First-principles data

PET-OMat-S (machine-learned potential) gives ordered Mg1.5Zn0.5PtSi [P3m1] an elastic constant C44 of 48.28 GPa, a Poisson's ratio (Hill average) of 0.266, a longitudinal speed of sound in a polycrystal of 4.993 km/s, a transverse speed of sound in a polycrystal of 2.820 km/s and an elastic Debye temperature of 365.3 K.
EV93 gives TaPtAl [F-43m] an electron effective mass of 0.17 electron masses.
WC predicts that TiCoAl2 [P4/mmm] has a magnetic moment of 0.09 μB per atom.
DD-r2SCANH predicts that LaAlSe2 [Pm] has a computed band gap of 0.75 eV.
hybrid DFT (HSE06) predicts that Ga2AlN3 [I-4m2] (under 2.5 GPa) has a computed band gap of 3.85 eV. As measured, Ga2AlN3 (alloy, P63mc) has a band gap of 4.09 eV (film, photoluminescence peak).
DFT-PBEsol predicts that ordered AgPbBr0.5Cl2.5 [Cm] has a highest zone-centre vibration of the computed cell of 225.5 cm⁻¹ and an energy of mixing from AgPbBr3 and AgPbCl3 in the Pm structure of -1.047 meV/atom.
DFT-PBEsol predicts that K2PtCl6-type Rb2TiCl6 has a static dielectric constant of 8.1.
DFT-PBEsol predicts that Au3BiTe4 [C2/m] (on the lattice of Ag3BiTe4) has a lowest optical phonon at the zone centre (negative if imaginary) of -49.03 cm⁻¹.
DFT (r2SCAN) predicts that TiWGe [I4mm] has a density of states within about 0.2 eV of the Fermi level of 0.399 states/eV per atom, a mean Fermi velocity of 3.459 10⁵ m/s, a Drude plasma energy (mean over directions) of 3.181 eV, a Drude plasma energy (in the basal plane) of 2.916 eV, a Drude plasma energy (along c) of 3.653 eV and a resistivity times mean free path, ρλ (mean over directions) of 19.68 10⁻¹⁶ Ω m².
PBE0 predicts that ordered AlP0.4As0.4Sb0.2 [R3m] (under 3 GPa) has a computed smallest direct gap of 2.289 eV.
DFT (LDA) predicts that Sc3ZnO [Pm-3m] has a formation energy of -1.63 eV per atom.
DFT-PBEsol predicts that TiSiC2 [P-4m2] has an elastic Debye temperature of 592.5 K.
DFT (LDA) predicts that NaHF2 [Pnnm] has a volume of 10.3 Å³ per atom. Experiment gives NaHF2 (R-3m) a volume of 11.98 Å³/atom (diffraction).
EAM (force field) gives PtNi [R-3m] a lowest optical phonon at the zone centre (negative if imaginary) of 109.2 cm⁻¹.
PET-OMAD-S (machine-learned potential) gives LaSr4 [R-3m] an elastic constant C44 of 15.40 GPa, a Poisson's ratio (Hill average) of 0.105, a longitudinal speed of sound in a polycrystal of 3.284 km/s, a transverse speed of sound in a polycrystal of 2.181 km/s and an elastic Debye temperature of 198.0 K.
DFT-PBEsol gives PbCd3Se3Te [Pmm2] (-1.5% equibiaxial strain in (010)) a volume of 31.8 Å³ per atom.
PET-OMAD-S (machine-learned potential) predicts that AgAl4 [R-3m] (under uniaxial strain of -2% in the [11-20] direction) has an energy relative to the unstrained cell of 2.073 meV/atom and a uniaxial stress, positive in tension of -2.112 GPa.
DFT (r2SCAN) predicts that chalcopyrite CuBSe2 (-1.5% equibiaxial strain in (100)) has a lowest optical phonon at the zone centre (negative if imaginary) of 73.95 cm⁻¹.
PET-MAD-S 1.6 (machine-learned potential) predicts that TiNbMo3Al [Amm2] has a formation energy of -0.08 eV per atom.
DFT (LDA) predicts that PdNiGe [P4/nmm] (-0.5% uniaxial strain along [001]) has a density of states within about 0.2 eV of the Fermi level of 0.155 states/eV per atom, an energy relative to the unstrained cell of 0.225 meV/atom and a uniaxial stress, positive in tension of -1.153 GPa.
WC predicts that Ge2Sn4SiC [Amm2] (under uniaxial strain of +0.8% in the [100] direction) has a density of states within about 0.2 eV of the Fermi level of 0.212 states/eV per atom.
BEEF-vdW gives SrYAgSe3 [Cmcm] a hole mass (harmonic mean over directions) of 0.453 m_e.
MACE-MPA-0 (machine-learned potential) predicts that Mo2PtNi [Pmmm] has a formation energy of -0.15 eV per atom.
DFT (r2SCAN) predicts that Be3As2 [P63/mmc] has a computed band gap of 1.27 eV.